DFT results

ordered GeS1.5Te0.5 (R-3m) was studied in DFT (PBE), where its near-Fermi-level density of states (DOS, window half-width ≈ 0.4 eV) equals 0.348 states/eV per atom.
PdCo (R-3m) was studied in DFT-LDA (remark: not the ground state), where its near-Fermi-level density of states (DOS, window half-width ≈ 0.4 eV) equals 1.540 states/eV per atom and its largest on-site spin moment equals 1.855 μ_B. In experiments on PdCo (alloy, Fm-3m), the ordered moment is 2 μB (for Co, neutron diffuse scattering).
Within DFT (PBE), Hf2NbTiO8 (P-42m) (+0.8% uniaxial strain along [001]) (remark: doubtful) is found to have a near-Fermi-level density of states (DOS, window half-width ≈ 0.4 eV) of 0.214 states/eV per atom and a spin polarization ratio near the Fermi energy of 50.04 %.
Within r2SCAN+rVV10, Li6CoMnN4 (I222) ((001) in-plane biaxial strain of -0.75%) (remark: doubtful) is found to have a near-Fermi-level density of states (DOS, window half-width ≈ 0.4 eV) of 0.394 states/eV per atom.
Within DFT (PBEsol), TaNb2W3C5 (Cm) (-2% biaxial strain in the (010) plane) is found to have a near-Fermi-level density of states (DOS, window half-width ≈ 0.4 eV) of 0.382 states/eV per atom, an elastic strain energy of 18.17 meV atom⁻¹ and a mean in-plane normal stress in the tension-positive convention of -12.57 GPa.
Ti2Pd3 (Cmcm) was studied in PW91 (remark: doubtful: the average over energy may be far from the value at the Fermi level itself, and can even change the other way), where its near-Fermi-level density of states (DOS, window half-width ≈ 0.4 eV) equals 0.906 states/eV per atom.
Ta5MoC6 (C2/m) was studied in r2SCAN meta-GGA, where its near-Fermi-level density of states (DOS, window half-width ≈ 0.4 eV) equals 0.333 states/eV per atom.
Within PBEsol+D3(BJ), SbBr4 (Cmmm) (remark: doubtful) is found to have a near-Fermi-level density of states (DOS, window half-width ≈ 0.4 eV) of 0.251 states/eV per atom.
B2 MnNi ((110) in-plane biaxial strain of -1.2%) was studied in DFT (PBE) (remark: not the ground state), where its near-Fermi-level density of states (DOS, window half-width ≈ 0.4 eV) equals 0.872 states/eV per atom, its largest on-site spin moment equals 3.272 μ_B, its elastic strain energy equals 3.195 meV atom⁻¹ and its mean in-plane normal stress in the tension-positive convention equals -3.478 GPa.
Ti3TaSi8 (C222) was studied in DFT (PBEsol), where its near-Fermi-level density of states (DOS, window half-width ≈ 0.4 eV) equals 0.281 states/eV per atom.
cubic PbVO3 (Pm-3m) (AFM, alternating (001) planes) was studied in DFT (PBE), where its near-Fermi-level density of states (DOS, window half-width ≈ 0.4 eV) equals 0.373 states/eV per atom and its largest on-site spin moment equals 0.372 μ_B.
Within DFT (PBE), L12 Fe3Pd (Pm-3m) (AFM, alternating (111) planes) is found to have a near-Fermi-level density of states (DOS, window half-width ≈ 0.4 eV) of 1.470 states/eV per atom and a largest on-site spin moment of 2.430 μ_B.
Within DFT (PBEsol), RuCu3Al8 (C2) is found to have a near-Fermi-level density of states (DOS, window half-width ≈ 0.4 eV) of 0.392 states/eV per atom.
Within DFT (PBEsol), Hf2Ta3WC6 (Cm) (-1% biaxial strain in the (001) plane) is found to have a near-Fermi-level density of states (DOS, window half-width ≈ 0.4 eV) of 0.316 states/eV per atom.
Hf2TiCrN4 (P2/m) was studied in DFT (PBE), where its near-Fermi-level density of states (DOS, window half-width ≈ 0.4 eV) equals 0.419 states/eV per atom and its largest on-site spin moment equals 1.715 μ_B.
GaSc2B3Sb6 (P3m1) (on the lattice of GaAl2B3Sb6) was studied in r2SCAN meta-GGA, where its near-Fermi-level density of states (DOS, window half-width ≈ 0.4 eV) equals 0.207 states/eV per atom.
Cu12Sn3Sb (Pmm2) was studied in LAK, where its near-Fermi-level density of states (DOS, window half-width ≈ 0.4 eV) equals 0.229 states/eV per atom.
ordered W0.75Mo0.25Si2 (C2/m) was studied in SCAN, where its near-Fermi-level density of states (DOS, window half-width ≈ 0.4 eV) equals 0.093 states/eV per atom.
AlB5As6 (Amm2) was studied in PBE+D3(BJ) (remark: doubtful), where its near-Fermi-level density of states (DOS, window half-width ≈ 0.4 eV) equals 0.071 states/eV per atom.
Within AM05, ordered Pt2Ge0.25Si0.75 (Imm2) (external pressure of 4 GPa) is found to have a near-Fermi-level density of states (DOS, window half-width ≈ 0.4 eV) of 0.355 states/eV per atom.
Within TPSS, ordered In0.5Ga0.5Se0.5Te0.5 (Cm) is found to have a near-Fermi-level density of states (DOS, window half-width ≈ 0.4 eV) of 0.402 states/eV per atom.
Within PBE+D3(BJ), Ag3CuIn8 (C222) (uniaxial [100] strain of -2.4%) is found to have a near-Fermi-level density of states (DOS, window half-width ≈ 0.4 eV) of 0.366 states/eV per atom.
Within DFT (PBEsol), Ti2CoNi3Si6 (Amm2) (uniaxial [001] strain of +3%) is found to have a near-Fermi-level density of states (DOS, window half-width ≈ 0.4 eV) of 0.328 states/eV per atom, an elastic strain energy of 4.518 meV atom⁻¹ and an axial stress under uniaxial loading (tensile positive) of 4.196 GPa.
Within DFT (PBEsol), Nb4Pd3P8 (P-4m2) (external pressure of 3 GPa) is found to have a near-Fermi-level density of states (DOS, window half-width ≈ 0.4 eV) of 0.412 states/eV per atom.